Compound, Symmetry, System, Method, Remark, V/N [Å^3/atom], lab value
La3CuGe3, "Imm2, #44", -3% biaxial strain in the (001) plane, r2SCAN meta-GGA, -, 24.0, -
K2NaIrH6, "Fm-3m, #225", -, r2SCAN meta-GGA, -, 12.9, -
SnTe, "P63/mmc, #194", -, r2SCAN meta-GGA, -, 33.0, SnTe (Fm-3m): volume = 31.11 Å³/atom (diffraction)
TiAu2Cu, "P4mm, #99", -, r2SCAN meta-GGA, -, 15.9, -
Rb2AuI, "R3m, #160", -, r2SCAN meta-GGA, -, 46.5, -
Lu6NbO12, R-3, -, HSE06 hybrid DFT, -, 12.8, -
L12 PdCu3, -, -, optB88-vdW, -, 13.2, volume = 12.56 Å³/atom (diffraction)
Y3Au2CuAl3, "P-62m, #189", -, MACE-MPA-0 (machine-learned potential), -, 20.7, -
2H-WS2, -, -, GFN1-xTB (tight binding), doubtful: it relaxed to a cell whose proportions differ from the given one's by over 8%, 17.1, volume = 17.68 Å³/atom (diffraction)
NaSrInF6, "P312, #149", -, DFT (PBEsol), -, 15.9, -
alpha-LiMgP, -, -, PET-OMat-S (machine-learned potential), -, 18.0, -
Ca2Ga2S5, P-3m1, -, HSE06+D3, -, 22.8, -
SrBr2, "Pnma, #62", -, r²SCAN+D3(BJ), -, 34.3, volume = 37.65 Å³/atom (diffraction)
Ca2AuP, "Fm-3m, #225", -, SOGGA11, -, 23.9, -
FrZnI3, "P63/mmc, #194", -, PET-MAD-S 1.6+D3(BJ) (machine-learned potential), -, 38.7, -
Hg3Zn3Se4Te2, "Cm, #8", at 2 GPa, Stillinger-Weber (force field), -, 26.4, -